{"compound": "trigonal WCuAl", "space_group": "P3_112", "system": "(0001) surface plane, 10.6 Å thick film", "method": "HISS", "D(E) averaged from about 0.2 eV below to about 0.2 eV above EF [states/eV per atom]": 0.430}
{"compound": "HfPdSi", "space_group": "Pnma", "method": "HSE12", "average volume per atom [A^3/atom]": 16.0, "measured": "volume = 16.05 Å³/atom (diffraction)"}
{"compound": "Co2Pt", "space_group": "C2/m", "system": "(100) surface, 11.6 Å film", "method": "EAM (force field)", "surface formation energy [J m⁻²]": 2.78}
{"compound": "tetragonal MnAl", "space_group": "P4/mmm", "system": "scandium dopant on a manganese site (Sc_Mn), 1/16 substitution", "method": "DFT-PBEsol", "substitution energy [eV]": 0.64}